At the BLYP level, rhombohedral NaBiS₂ (R-3m) (initially P-3m1) shows a calculated band-gap energy of 1.56 eV. As measured, NaBiS2 (alloy, Fm-3m) has a band gap of 1.4 eV (nanostructure, optical absorption).

According to rSCAN, tetragonal LaVO₄ (I4₁/amd) has a calculated band-gap energy of 3.34 eV. Measurements on LaVO4 (monoclinic monazite, P21/c) find a band gap of 3.5 eV (powder).

According to HISS, Hf3Ga2 (P4/mbm) (+3% biaxial strain in the (001) plane) has an electronic DOS in a window of about ±0.2 eV centered on the Fermi energy of 0.637 states/eV per atom and a ⟨σ∥⟩ (tension positive) of 2.061 GPa.

At the MACE-MPA-0 (machine-learned potential) level, MoTa2W5 (Pm) shows a lowest optical-branch frequency at the BZ center (negative for an imaginary mode) of 134.7 cm^-1.

According to LDA, InAl4AsPSb3 (P1) (P1 order with 80% unlike pairs) (remark: doubtful: it includes the strain energy of another functional's geometry) has a ΔE relative to the Cm configuration of -0.659 meV/atom.

According to HSE06+D3, monoclinic C₆FCl₂N₃O₆ (C2) (at p = 1.5 GPa) has a calculated minimum direct band gap of 3.741 eV.

At the PBEsol level, hexagonal Ba₂AuNiSb₂ (P-6m2) shows an electronic DOS in a window of about ±0.2 eV centered on the Fermi energy of 0.654 states/eV per atom, a shear modulus (VRH average) of 25.70 GPa, an isotropic Young's modulus in the Voigt–Reuss–Hill (VRH) scheme of 66.70 GPa, an elastic modulus C11 of 106.4 GPa, an elastic modulus C12 of 59.99 GPa and an elastic modulus C13 of 29.11 GPa.

At the PBEsol level, orthorhombic CoPt₆Fe₅ (Cmmm) (at p = 2.5 GPa) shows a net magnetic moment μ of 1.53 μ_B/atom.

According to HSE06, rhombohedral ordered Hf₀.₇₅Zr₀.₂₅Fe₂ (R3m) has a calculated band-gap energy of 0.00 eV.

At the r²SCAN level, Ni3Co4Ga (P4/mmm) shows an electronic DOS in a window of about ±0.2 eV centered on the Fermi energy of 0.909 states/eV per atom, a spin polarization ratio near the Fermi energy of -63.36 % and a highest spin magnetic moment among all atomic sites of 1.897 Bohr magnetons.

At the rev-vdW-DF2 level, trigonal Nb₂Pt₃S₆Se₄ (P3m1) shows an electronic DOS in a window of about ±0.4 eV centered on the Fermi energy of 0.339 states/eV per atom.

According to AM05, tetragonal Zr₅Ni₄Al (P4/m) has an electronic DOS in a window of about ±0.2 eV centered on the Fermi energy of 0.714 states/eV per atom.

According to r2SCAN+SOC, rhombohedral Ti₂Mo₃ (R-3m) has an electronic DOS in a window of about ±0.2 eV centered on the Fermi energy of 0.949 states/eV per atom.

According to r2SCAN+D3(BJ)-ATM+SOC, tetragonal Ru₃Mo₄ (I4/mmm) has a calculated band-gap energy of 0.00 eV.

According to LDA, trigonal FeCo₉Ni₂ (P3m1) has an electronic DOS in a window of about ±0.4 eV centered on the Fermi energy of 1.232 states/eV per atom, a spin polarization ratio near the Fermi energy of -26.31 % and a highest spin magnetic moment among all atomic sites of 1.991 Bohr magnetons.

At the PET-OMat-S (machine-learned potential) level, tetragonal Mn₃Ir (I4/mmm) shows a formation enthalpy of -0.18 eV atom⁻¹.